compound  symmetry  observed  method  result
orthorhombic Ba₃GaSb₃  Cmce, No. 64  -  r2SCAN+rVV10  mean Bader effective charge QB of Ba 1.32 e; mean Bader effective charge QB of Ga 0.15 e; mean Bader effective charge QB of Sb -1.37 e
TaRhZn  P63/mmc  -  DFT-r2SCAN  interband part of Im ε(ω) at a photon energy of 3 eV 19; interband part of Im ε(ω) at a photon energy of 5 eV 9.5
HfTaGa6  P4/mmm  -  DFT-r2SCAN  unscreened intraband plasma energy 3.66 eV; minimum principal-axis bare plasma energy ħω_p,min 3.25 eV; lowest plasmon frequency 15.77 eV; solar absorptance of an opaque sample 46 %; VLT (10 nm film) 14 %; hyperbolic spectral bandwidth Δ(ħω) 0.00 eV
tetragonal IrPdV₂  P4/mmm, No. 123  -  DFT-r2SCAN  magnitude of the V spin magnetic moment with spin-orbit coupling 0.69 Bohr magnetons
tetragonal GdLa₂N₆V₂  I4/mmm, No. 139  -  DFT-r2SCAN  shortest V–N bond length 1.80 angstrom; shortest Gd–N bond length 2.51 angstrom; shortest La–N bond length 2.60 angstrom
cubic CoPdSc₂  Fm-3m, No. 225  -  DFT-r2SCAN  plasma energy ħω_p 4.27 eV; vF,rms 5.17 ×10⁵ m/s; resistivity–mean free path product (ρλ) 14.6 ×10⁻¹⁶ Ω m²
orthorhombic Mo₂Ti₃Zn  Cmmm, No. 65  -  DFT-r2SCAN  mean Bader effective charge QB of Ti 1.11 e; mean Bader effective charge QB of Mo -1.17 e; mean Bader effective charge QB of Zn -0.98 e
tetragonal Br₂Cl₄PaRb₂  I4/mmm, No. 139  -  r2SCAN+rVV10  shortest Pa–Cl bond length 2.62 angstrom; shortest Pa–Br bond length 2.80 angstrom; shortest Rb–Br bond length 3.69 angstrom
Ruddlesden-Popper distrontium titanate  -  band gap 3.5 eV (powder, UV-Vis against BaSO4)  DFT-r2SCAN  r2SCAN band gap before spin-orbit correction 2.43 eV
Nb8Mo  I4/mmm  -  DFT-r2SCAN  real permittivity ε′ at 633 nm -2.4; imaginary part of the dielectric function at 633 nm 22
monoclinic lithium ditellurite (Li₂Te₂O₅)  P2₁/c, No. 14  -  r2SCAN+rVV10  second-order elastic constant C44 58.8 GPa; second-order elastic constant C55 40.9 GPa; second-order elastic constant C66 26.2 GPa; second-order elastic constant C15 -9.7 GPa; second-order elastic constant C25 -10.8 GPa; second-order elastic constant C35 -34.6 GPa
orthorhombic LuCmSe₃  Cmcm, No. 63  -  r2SCAN+rVV10  E_hull 0.0 meV atom⁻¹; cohesion energy 5.45 eV/atom; volumetric mass density 8.66 g/cm^3; net magnetisation 0.00 μB per formula unit; heat of formation with spin-orbit effects included -2.068 eV/atom
monoclinic Fe₂Ni₃Pt  C2/m, No. 12  -  DFT-r2SCAN  theoretical Eg (with SOC) 0.00 eV
tetragonal Al₁₅Au₃Cu₂Y₅  I4mm, No. 107  -  DFT-r2SCAN  real permittivity ε′ at 633 nm -0.89; imaginary part of the dielectric function at 633 nm 27
CuS  P63mc  CuS (P63/mmc): plasma energy 4.5 eV (nanostructure, Drude fit)  DFT-r2SCAN  plasma energy ħω_p 5.05 eV; vF,rms 4.71 ×10⁵ m/s; resistivity–mean free path product (ρλ) 9.23 ×10⁻¹⁶ Ω m²; plasma frequency along the direction where it is lowest 5.04 eV; largest intraband plasma frequency 5.06 eV; ρ × λ (best axis) 9.05 ×10⁻¹⁶ Ω m²
CdSbSe2Cl  C2/m  -  r2SCAN+rVV10  E_hull 12 meV atom⁻¹; cohesion energy 2.87 eV/atom; volumetric mass density 5.42 g/cm^3; heat of formation with spin-orbit effects included -0.701 eV/atom